At the r2SCAN level, K$_4$Pb$_3$O$_8$ (R$\bar{3}$m) shows a volume per atom of 16.2 Å^3/atom.
According to r2SCAN, HgPt$_3$S$_4$ (P2/m) has a density of 9.10 g cm⁻³, an energy above the convex hull of competing phases of 43 meV/atom and a cohesive energy E$_c$ of 4.09 eV/atom.
At the PBE level, TiCrCo$_2$ (Fm$\bar{3}$m) shows a volume per atom of 12.5 Å^3/atom.
At the HSE06 level, BaHfN$_2$ (P4/nmm) shows a volume per atom of 17.9 Å^3/atom.
According to HSE06, Lu(BF4)F2 (I-4) has a calculated VBM–CBM gap of 10.16 eV.
According to r2SCAN, YCuZnP$_2$ (P3m1) has a magnetic moment per atom of 0.00 μB/atom.
According to HSE06, PdAu$_2$Cl$_4$ (P$\bar{1}$) has a calculated direct band gap of 2.25 eV.
At the r2SCAN+rVV10 level, TlSbO$_3$ (I2$_1$3) shows a volume per atom of 15.7 Å^3/atom. Experimentally, TlSbO3 (P6322) has a volume of 17.40 Å³/atom (diffraction).
At the PBE level, LaCr$_3$O$_6$ (R3) shows a largest atom-resolved magnetic moment of 2.29 μB, a magnetization of 0.00 T and an energy gain of the FM state over the most stable alternative spin configuration of -41 meV per magnetic atom.
According to r2SCAN, LiNiFeO$_4$ (Imma) has an enthalpy of formation of -1.45 eV/atom.
According to r2SCAN+D4, Zn(IO3)2 (P21) has a density of 5.30 g cm⁻³ and an energy above the convex hull of competing phases of -88 meV/atom. In the lab, Zn(IO3)2 (phase not stated) shows a density of 5.063 g/cm³ (278 K).
At the r2SCAN+rVV10 level, Y$_4$AsP$_2$ (R$\bar{3}$m) shows a calculated VBM–CBM gap of 0.00 eV.